Simulation summary

compound  space group  functional  remark  average volume per atom [A^3/atom]  observed
Ca2Ni5Zn5  #164  RPBE  -  15.7  -
Pd4Ni2Sn3  Amm2  DFT-r2SCAN  -  16.2  -
NbN  I41md  AM05  -  10.7  NbN (Fm-3m): volume = 10.57 Å³/atom (diffraction)
HfN3Ti2  #155  SevenNet-0 (machine-learned potential)  -  10.6  -
AlInN5Sc3  #8  DFT-r2SCAN  -  11.1  -
AlCuNi2  #25  EAM (force field)  doubtful: it relaxed to a cell whose proportions differ from the given one's by over 8%  12.7  -
HfTiV2O8  P1  PET-OMat-S (machine-learned potential)  -  11.1  -
Cd4SSe4Zn  #8  PW91  -  28.0  -